Ba3ScTi2O9 (P-3m1) | r2SCAN meta-GGA | lattice constant a 5.737 Å | lattice constant c 7.039 Å
Rb2CrF5 (P4/mmm), point defect Se_F (2-fold site), site fraction 1/20 | r2SCAN meta-GGA | net spin moment of the cell 1 μB | largest spin moment on one atom 2.517 μB
SrNbO3 (I4/mcm), (100) surface, 11.3 Å film | DFT (PBEsol) | density of states within about 0.2 eV of the Fermi level 0.351 states/eV per atom
Sc3SiS2 (Immm) | WC | density of states within about 0.4 eV of the Fermi level 0.333 states/eV per atom
CuPS3 (P42/mnm), point defect Si_P, site fraction 1/8 | r2SCAN meta-GGA | substitution energy -1.12 eV
CsC2N5 (C2/c), (001) surface, 9.0 Å film | HSE06 hybrid DFT | ionization energy 7.40 eV
Ga4TeSeS2 (Pm), sheet, 3L | DFT-LDA (remark: doubtful) | electron affinity 4.16 eV
In2Si2TeS5, sheet | HSE06 hybrid DFT (remark: doubtful: the cell and its end members may not have kept one structure) | energy of mixing from InSiTe3 and InSiS3 as such sheets 14.15 meV/atom
Ru4Rh5 (I4/mmm), (100)-oriented surface, slab thickness = 8.0 Å | r2SCAN meta-GGA | work function 4.37 eV
ZrPdAs (P63/mmc), point defect Au_Pd, site fraction 1/12 | optB88-vdW (remark: doubtful: it includes the strain energy of another functional's geometry) | substitution energy 0.96 eV
TiCu4 (Pnma), (100) surface, 8.9 Å film | DFT (PBEsol) | density of states within about 0.4 eV of the Fermi level 0.579 states/eV per atom
CaIrGaAl (R3m), (11-20) surface, 8.5 Å film | r2SCAN+SOC | work function 4.06 eV
FrLi2As (Pmmn) | HSE06 hybrid DFT | volume 27.6 Å³/atom
CuGa3Al2O8 (Imm2), point defect F_O (next to 2 Al and 2 Ga), site fraction 1/16 | r2SCAN meta-GGA | substitution energy 1.46 eV
HfGe3O8 (P2/m), neutral point defect Li_i, vs. pure elements, 48 atoms/cell | mBEEF (remark: doubtful: it includes the strain energy of another functional's geometry) | formation energy -0.23 eV
Ti2Nb2CN3 (P4/mmm) | DFT (PBEsol) | elastic constant C33 708.1 GPa | elastic constant C44 143.4 GPa | Poisson's ratio (Hill average) 0.247 | longitudinal speed of sound in a polycrystal 9.027 km/s | transverse speed of sound in a polycrystal 5.230 km/s | elastic Debye temperature 799.8 K
CoPtNi3Cu2Al7 (Amm2) | DFT (PBEsol) | net magnetic moment 0.02 μB/atom
Fe3Si (P63/mmc) | v2-sregTM | density of states within about 0.2 eV of the Fermi level 0.777 states/eV per atom | spin polarisation near the Fermi level -16.72 % | largest spin moment on one atom 2.033 μB; vs experiment: Fe3Si (Fm-3m): ordered moment = 1.2 μB (for Fe)
Zr3Ta2WC6 (P1) | WC | density of states within about 0.4 eV of the Fermi level 0.307 states/eV per atom
Ba2SiSe3S2 (Cm) | DFT (PBEsol) | hole mass (harmonic mean over directions) 0.582 m_e | energy of mixing from Ba2SiSe5 and Ba2SiS5 in the Cm structure 14.08 meV/atom
ZrPd4Zn5 (P4/mmm), neutral Zr vacancy, 40-atom cell | HSE06 hybrid DFT | density of states within about 0.4 eV of the Fermi level 0.367 states/eV per atom
RuB (P63/mmc), (10-10)-oriented surface, slab thickness = 9.8 Å | HSE12s | work function 5.10 eV
Al2NP (Pmc21), point defect As_N, site fraction 1/16 | vdW-DF-cx (remark: doubtful: it includes the strain energy of another functional's geometry) | substitution energy 2.51 eV
BaSnGe (P2/c) | DFT (PBEsol) | density of states within about 0.4 eV of the Fermi level 0.212 states/eV per atom